Simulation summary

* CrHf₄ [I4/m, tetragonal], with the lattice vectors of Ta₄Cr: PET-OMat-S (machine-learned potential) frequency of the lowest Γ-point optical mode (negative values denote imaginary frequencies) 38.05 cm^-1
* Rh₃Nb₂Mg [P4/mmm, tetragonal]: DFT-PBEsol average volume per atom 15 Å3/atom
* akimotoite (magnesium metasilicate) [R3̄, rhombohedral]: PET-OMat-S (machine-learned potential) (remark: without LO-TO splitting) highest optical phonon frequency at Γ 762 cm^-1; vs lab value: highest zone-centre phonon = 802 cm⁻¹ (powder, 293 K, Raman spectroscopy)
* molybdenum triselenide (MoSe₃) [P2₁/c, monoclinic]: hybrid DFT (HSE06) mean density of states in a window of roughly ±0.4 eV centred on EF 0.281 states/eV per atom
* coesite (silicon(IV) oxide): hybrid DFT (HSE06) theoretical bandgap energy 7.6 eV; vs lab value: SiO2 (phase not stated): band gap = 9.0 eV (300 K)
* AlCdCuS₃ [Cm, monoclinic]: hybrid DFT (HSE06) theoretical bandgap energy 2.0 eV
* magnesium carbodiimide (MgCN₂) [Pnma, orthorhombic], external pressure of 1.5 GPa: PET-OMat-S (machine-learned potential) orientation-averaged phonon thermal conductivity at room temperature 11.19 W/mK, mean κ_lat of the monoisotopic crystal at room temperature 11.49 W/mK
* YZrAu2Ge2 [P3m1]: DFT (r2SCAN) (remark: doubtful: it relaxed to a cell whose proportions differ from the given one's by over 8%) average volume per atom 20 Å3/atom
* TiZr₂VN₄ [Cmmm, orthorhombic], with the lattice vectors of HfZr₂TiN₄: DFT-PBEsol mean density of states in a window of roughly ±0.2 eV centred on EF 0.451 states/eV per atom, DOS spin polarization near EF -2.86 %, maximum local spin moment 1.334 μ_B
* Cr3Ge [Pm-3n], -4.5% biaxial strain in the (111) plane, other dimensions held: hybrid DFT (HSE06) frequency of the lowest Γ-point optical mode (negative values denote imaginary frequencies) 184.5 cm^-1
* GaInZnTe₃S [P1, triclinic]: DFT-PBEsol (remark: doubtful) directionally averaged hole effective mass (harmonic mean) 0.258 m₀
* GaIn₅Rh₄Ru₂ [I4mm, tetragonal], uniaxial [110] strain of +1%: DFT-PBEsol mean density of states in a window of roughly ±0.4 eV centred on EF 0.430 states/eV per atom, E_strain 0.704 meV atom⁻¹, uniaxial stress (tension positive) 1.452 GPa
* CuYNa₂I₅Br [P1, triclinic]: hybrid DFT (HSE06) theoretical bandgap energy 3.8 eV
* In₃Hg₃As₂PSe₃ [Cm, monoclinic]: DFT (r2SCAN) calculated density 6.634 g/cm³, average nearest-neighbor distance 2.570 Å, cell length a 7.455 Å, unit-cell edge length b 12.91 Å, unit-cell edge length c 7.516 Å, lattice angle β of the conventional cell 109.3 deg
* TiAgNaRb₂Se₄ [C222, orthorhombic]: rMS-RPBEl directionally averaged hole effective mass (harmonic mean) 1.146 m₀
* AlCd₂AgTe₄ [I4̄2m, tetragonal]: r2SCAN+D3(BJ)-ATM average volume per atom 32 Å3/atom
* Pt₃Mn₂ [I4/mmm, tetragonal]: DFT-PBEsol (remark: not the ground state) bulk modulus 186 GPa
* In₄Rh₃Ir [Im3̄m, cubic]: DFT (r2SCAN) calculated density 12.06 g/cm³, average nearest-neighbor distance 2.779 Å, cell length a 6.418 Å, mean Rh–neighbor distance (8 nearest neighbors) 2.779 Å, mean Ir–neighbor distance (8 nearest neighbors) 2.779 Å
* rock salt titanium(III) nitride [Fm3̄m, cubic], +2% equibiaxial strain in (111): GW (G0W0@PBEsol) theoretical bandgap energy 0.0 eV; vs lab value: unstrained TiN (rock-salt (B1), Fm-3m): band gap = 0 eV (a metal, no gap)
* MoTi₅C₃N₃ [P3m1, trigonal]: PET-MAD-S 1.6 (machine-learned potential) elastic stiffness coefficient c44 184.9 GPa, Poisson's ratio (Hill) 0.252, longitudinal sound velocity vl (polycrystalline) 9.180 km s⁻¹, speed of sound (shear waves, polycrystal) 5.289 km s⁻¹, elastic-constant Debye temperature TD 813.8 K
* InAl₂RhMg₂ [C2/m, monoclinic]: PET-MAD-S 1.6 (machine-learned potential) average volume per atom 18 Å3/atom
* hexagonal InNi₃, uniaxial [11̄00] strain of -2.4%: r2SCAN+rVV10 mean density of states in a window of roughly ±0.2 eV centred on EF 0.849 states/eV per atom, DOS spin polarization near EF -61.18 %, maximum local spin moment 0.346 μ_B, E_strain 4.139 meV atom⁻¹, uniaxial stress (tension positive) -4.456 GPa
* CuNb₃ [Cmmm, orthorhombic]: r2SCAN+rVV10 average volume per atom 17 Å3/atom
* AlTlS₂ [I4/mcm, tetragonal]: AM05 average volume per atom 25 Å3/atom
* TaNbCuNi [P4mm]: AM05 heat of formation 0.0 eV/atom
* Rb2NbSeCl5 [I4mm], at 4 GPa: DFT (r2SCAN) volume change -14.95 %
* Cu₃Cr [Fm3̄m, cubic]: DFT-PBEsol (remark: not the ground state) theoretical bandgap energy 0.0 eV
* Au₅Mo [Cmmm, orthorhombic]: r2SCAN-L (remark: not the ground state) magnetization M 0.5 Bohr magnetons per atom
* InIrTiSr [F4̄3m, cubic]: DFT (r2SCAN) average volume per atom 20 Å3/atom
* HfRb₂F₄Cl₂ [C2/m, monoclinic]: r2SCAN+D3(BJ) theoretical Eg^dir 6.372 eV
* NaLuO2 [P63/mmc], -1% uniaxial strain along [1-100]: DFT (r2SCAN) E_strain 0.969 meV atom⁻¹, uniaxial stress (tension positive) -2.352 GPa
* trizirconium tetranitride (Zr₃N₄) [C2/m, monoclinic]: hybrid DFT (HSE06) theoretical bandgap energy 1.7 eV; vs lab value: Zr3N4 (cubic Th3P4 type, I-43d): band gap = 1.6 eV (direct; spectroscopy combined with theory, soft X-ray spectroscopy)